[HSE] LuCu3S3 (R-3): computed min. direct gap = 2.49 eV; vs experimental value: LuCu3S3 (trigonal, P-3): band gap 1.5 eV (thermal gap from conductivity)
[r2SCAN+U] SrNiO2 (No. 227): computed min. direct gap = 3.36 eV
[r²SCAN] Sr3Zr2O7 (I4/mmm): computed min. direct gap = 3.97 eV
[HSE] Ba2YGaTe5 (No. 46): computed min. direct gap = 1.94 eV; vs experimental value: Ba2YGaTe5 (Cmc21): band gap 1.08 eV (powder, diffuse reflectance)
[HSE] La2PtO2 (I4/mmm): computed min. direct gap = 1.37 eV, ρ_calc = 8.30 g/cc, decomposition energy (negative if stable) = 110 meV atom⁻¹
[r2SCAN+U] Na2NiPdF6 (No. 146): computed min. direct gap = 2.50 eV
[r2SCAN+U] manganese(II) chloride (MnCl2) (No. 137): computed min. direct gap = 4.64 eV
[HSE] holmium oxybromide (HoOBr) (No. 130) (remark: 4f levels left out): computed min. direct gap = 5.77 eV
[r2SCAN+rVV10] KLa(CO3)2 (No. 148): computed min. direct gap = 4.92 eV
[HSE] LiB4Se3 (R-3): computed min. direct gap = 2.02 eV
[r2SCANh] Ra2LaTaO6 (No. 164): computed min. direct gap = 4.52 eV, ρ_calc = 7.06 g/cc, decomposition energy (negative if stable) = 242 meV atom⁻¹
[HSE] lithium zirconium nitride (Li2ZrN2) (No. 164): computed min. direct gap = 3.59 eV, ρ_calc = 4.42 g/cc, decomposition energy (negative if stable) = -115 meV atom⁻¹
[HSE] Cs2LiVO4 (No. 36): computed min. direct gap = 5.70 eV
[HSE] OsAsSe (No. 14): computed min. direct gap = 1.90 eV
[HSE] PdSiO2F2 (Cmcm): computed min. direct gap = 3.42 eV
[r²SCAN] ThV2O6 (No. 12): computed min. direct gap = 0.33 eV